First-principles data

According to LAK, Pb₂HfZrO₆ [P4mm, No. 99] (+1.6% biaxial strain in the (110) plane, other dimensions held) has a calculated band gap of 2.76 eV. According to DFT-HSE06, ordered Sc₀.₅Ga₀.₅N [P3m1, No. 156] has a calculated band gap of 3.23 eV. According to DFT-HSE06, SbBN₂ [R32, No. 155] (at 12 GPa) has a calculated band gap of 0.40 eV. According to DFT (LDA), 2H-silicon carbide [P6₃mc, No. 186] (started as wurtzite) has a calculated band gap of 2.18 eV. As measured, it has a band gap of 3.33 eV (2H, indirect, exciton gap). According to optB88-vdW, Hg₃SeTe₂ [P-3m1, No. 164] has a calculated band gap of 0.00 eV. According to LDA (VWN), Li₃Ag₃Sn₂ [Pmm2, No. 25] (+2% biaxial strain in the (001) plane) has a calculated band gap of 0.00 eV. At the HSE06@PBE level, In8N7As [R3] (remark: doubtful: the step to a band edge, which was taken from another method's bands, may not hold here) shows a calculated band gap of 0.24 eV. According to rev-vdW-DF2, AlB₂N₃ [Cm, No. 8] (at 4 GPa) has a calculated band gap of 2.17 eV. According to DFT-PBEsol, Al5P2As3 [I-4m2] (-1% uniaxial strain along [100]) has a calculated band gap of 1.20 eV. At the PBE+D4 level, MgGaAlO4 [Imma] (-1.6% uniaxial strain along [100]) shows a calculated band gap of 4.01 eV. At the GW (G0W0 from PBE) level, rock-salt lithium chloride shows a calculated band gap of 9.01 eV. Measurements on it find a band gap of 9.4 eV (NaCl structure). According to PBE0, In₃PAs₂ [C222, No. 21] has a calculated band gap of 1.33 eV. Experiment gives In3PAs2 (alloy, F-43m) a band gap of 0.7 eV (0 K, transmission edge and photoluminescence). At the GFN1-xTB (tight binding) level, Si₅C [I-4m2, No. 119] (-1% uniaxial strain along [001]) shows a calculated band gap of 0.00 eV. According to GW (G0W0 from PBE), MoSeTe [R3m, No. 160] (+1% biaxial strain in the (0001) plane) has a calculated band gap of 0.76 eV. According to r2SCAN+SOC, Pb₃SiGe₄ [P-43m, No. 215] (on the lattice of Sn3SiGe4) has a calculated band gap of 0.00 eV. At the DFT-PBE level, HfSiC₂ [P6₃mc, No. 186] (-0.75% biaxial strain in the (0001) plane) shows a calculated band gap of 0.95 eV. According to DFT-PBE, Ba₂SrTi₂SnO₉ [Cmmm, No. 65] has a calculated band gap of 2.31 eV. According to DFT-PBEsol, Ba₂SrTi₃O₉ [Pm, No. 6] has a calculated band gap of 1.99 eV. At the PBE+D3 level, AlGaF6 [R-3] (+2.25% biaxial strain in the (0001) plane, other dimensions held) shows a calculated band gap of 5.55 eV. According to HSE06@PBE, Cs₂FI [R-3m, No. 166] has a calculated band gap of 4.50 eV. According to r2SCAN+rVV10, MnNbI6 [P-31m] (remark: doubtful: the gap is so narrow that the bands may be crossed or inverted) has a calculated band gap of 0.11 eV. At the PBEsol0 level, InGa₅As₆ [P3m1, No. 156] (-3% uniaxial strain along [0001]) shows a calculated band gap of 1.47 eV. At the HSE06@PBE level, bismuth oxyselenide [I4/mmm, No. 139] shows a calculated band gap of 1.21 eV. According to HSE06@PBE, GeBi₃SbS₇ [P3m1, No. 156] (-2% biaxial strain in the (0001) plane) has a calculated band gap of 1.01 eV.